Ag9InSnSb (P4mm)
functional: DFT-PBEsol
density of states within about 0.4 eV of the Fermi energy: 0.309 states/eV per atom

cubic Pr$_2$V$_2$O$_7$ (Fd$\bar{3}$m, cubic)
functional: SCAN
largest single-site spin moment (m$_{max}$): 1.840 μ_B

orthorhombic SnGeSe$_4$ (Cmmm, orthorhombic)
functional: MACE-MPA-0 (machine-learned potential)
remark: without LO-TO splitting
top zone-centre optical mode: 161 cm^-1

tetragonal CdHgSe$_2$ (P$\bar{4}$m2, tetragonal), -4.5% biaxial (001) strain at constant perpendicular cell length
functional: DFT (LDA)
energy difference ΔE with respect to the unstrained lattice: 48.23 meV/atom
mean in-plane stress (negative in compression): -6.720 GPa

alpha-BeCl$_2$, under biaxial strain of +3.6% in the (001) plane
functional: rVV10
m$_h$* (harmonic average over directions): 3.183 mₑ
energy difference ΔE with respect to the unstrained lattice: 3.312 meV/atom
mean in-plane stress (negative in compression): 0.739 GPa

trigonal Ta$_2$CN (P3m1, trigonal)
functional: optB86b-vdW
density of states within about 0.2 eV of the Fermi energy: 0.572 states/eV per atom
average Fermi velocity: 3.452 10⁵ m/s

trigonal SiC (P3m1, trigonal)
functional: rVV10
density of states within about 0.2 eV of the Fermi energy: 0.166 states/eV per atom

hexagonal TaW$_2$MoS$_8$ (P$\bar{6}$m2, hexagonal), under biaxial strain of +1% in the (0001) plane
functional: PBE+D3(BJ)
ε$_{zz}$ (z normal to the (0001) plane): -0.274 %

BAl6PAs6 (Imm2)
functional: DFT-PBE
volume: 21.7 Å³/atom

tetragonal Ru$_4$Pt$_2$NiAl$_7$ (P4mm, tetragonal), P = 4 GPa
functional: DFT-r2SCAN
volume: 13.1 Å³/atom

WMoS$_2$Se$_2$, sheet, strained +2.25% along both in-plane axes
functional: HSE06@PBE
computed E$_g$: 1.91 eV

pyrite FeS$_2$ (Pa$\bar{3}$, cubic)
functional: BLYP
volume: 14.2 Å³/atom
experiment: volume = 13.24 Å³/atom (diffraction)

monoclinic SnBr$_4$ (P2$_1$/c, monoclinic), +1.5% [010]/[001] shear strain
functional: r2SCAN+D3(BJ)
energy difference ΔE with respect to the unstrained lattice: 0.122 meV/atom
shear stress: 0.074 GPa

rhombohedral Al$_2$PAs (R3m, rhombohedral), +3% biaxial (0001) strain at constant perpendicular cell length
functional: GFN1-xTB (tight binding)
energy difference ΔE with respect to the unstrained lattice: 18.45 meV/atom
mean in-plane stress (negative in compression): 4.260 GPa

tetragonal Mn$_2$PtNi (P4/mmm, tetragonal)
functional: RPBE
remark: not the ground state; doubtful: it relaxed to a cell whose proportions differ from the given one's by over 8%; without LO-TO splitting
top zone-centre optical mode: 245 cm^-1

monoclinic Sc$_2$GaAlSe$_6$ (Cm, monoclinic)
functional: mBJ
electron band mass: 0.41 mₑ

rhombohedral Ca$_3$BN$_2$Br$_3$ (R32, rhombohedral), under biaxial strain of +3% in the (0001) plane
functional: DFT-r2SCAN
computed E$_g$: 3.63 eV

t-ZrO$_2$, under biaxial strain of -2.4% in the (001) plane
functional: CHGNet 0.3.0 (machine-learned potential)
remark: without LO-TO splitting
top zone-centre optical mode: 610 cm^-1
experiment: unstrained ZrO2 (tetragonal, P42/nmc): highest zone-centre phonon = 648 cm⁻¹ (powder, Raman spectroscopy)

TaHf2WO8 (Cmm2)
functional: SevenNet-l3i5 (machine-learned potential)
G$_H$: 76.39 GPa
Young's modulus E in the Hill approximation: 204.5 GPa
VRH Poisson's ratio: 0.339
polycrystalline longitudinal elastic wave velocity v$_l$: 5.801 km s⁻¹
polycrystalline transverse sound velocity: 2.866 km s⁻¹
Debye temperature from elastic wave velocities: 411.2 K

orthorhombic Cd$_2$MgZnS$_4$ (P222$_1$, orthorhombic)
functional: MACE-MPA-0 (machine-learned potential)
frequency of the lowest Γ-point optical mode (negative values denote imaginary frequencies): 49.04 cm^-1

hexagonal Ca$_3$TiCAs$_2$ (P$\bar{6}$m2, hexagonal)
functional: SevenNet-l3i5 (machine-learned potential)
remark: not the ground state
G$_H$: 13.77 GPa
Young's modulus E in the Hill approximation: 38.58 GPa
elastic stiffness c11: 76.04 GPa
elastic stiffness c12: 67.87 GPa
elastic stiffness c13: 45.20 GPa
elastic stiffness c33: 115.2 GPa

Ti5Te4 (I4/m)
functional: r2SCAN+rVV10
density of states within about 0.2 eV of the Fermi energy: 0.717 states/eV per atom

cubic BaF2 (Fm-3m), -3% biaxial strain in the (110) plane, other dimensions held
functional: PW91
remark: without LO-TO splitting
top zone-centre optical mode: 267 cm^-1
experiment: unstrained BaF2 (fluorite, Fm-3m): highest zone-centre phonon = 240.9 cm⁻¹ (single crystal, 300 K, Raman spectroscopy)

TiW2AlCo8 (P3m1)
functional: SevenNet-l3i5 (machine-learned potential)
G$_H$: 59.42 GPa
Young's modulus E in the Hill approximation: 162.9 GPa
elastic stiffness c11: 338.8 GPa
elastic stiffness c12: 168.8 GPa
elastic stiffness c13: 159.2 GPa
elastic stiffness c33: 262.9 GPa

cubic SrF$_2$, under biaxial strain of +1% in the (001) plane
functional: PBE+D3(BJ)
volume: 16.7 Å³/atom
experiment: unstrained SrF2 (Fm-3m): volume = 16.26 Å³/atom (diffraction)

hexagonal GaBNP (P$\bar{6}$m2, hexagonal), in the AlBNP lattice
functional: PBE+D3(BJ)
computed E$_g$: 0.64 eV

monoclinic NiAgCu$_2$ (P2, monoclinic)
functional: EAM (force field)
remark: without LO-TO splitting
top zone-centre optical mode: 255 cm^-1

orthorhombic WTiO$_4$ (Cmmm, orthorhombic), under biaxial strain of +3% in the (010) plane
functional: DFT-PBEsol
first-shell O bond distance (max.): 2.030 Å
ε$_{zz}$ (z normal to the (010) plane): -1.305 %

orthorhombic Zn$_4$PTe$_2$Br (Pmm2, orthorhombic)
functional: DFT-PBEsol
ΔH$_f$: -0.30 eV/atom

monoclinic GaAlBN$_3$ (Cm, monoclinic)
functional: HSE06@PBE
computed lowest direct bandgap: 3.724 eV

Al2PSb (R3m), -1% biaxial strain in the (0001) plane
functional: DFT-PBE
a-axis length: 4.098 Å
unit cell dimension c: 20.49 Å
ρ$_{calc}$: 3.454 g/cm^3
average nearest-neighbor distance ⟨d$_{NN}$⟩: 2.460 Å
minimum first-shell coordination distance d$_{min}$ of Al: 2.388 Å
first-shell Al bond distance (max.): 2.675 Å

monoclinic RbGeBrI$_2$ (Cm, monoclinic), uniaxially strained by +1.2% along [001]
functional: DFT-PBE
m$_h$* (harmonic average over directions): 0.344 mₑ
energy difference ΔE with respect to the unstrained lattice: 0.209 meV/atom
σ (uniaxial, tension positive): 0.123 GPa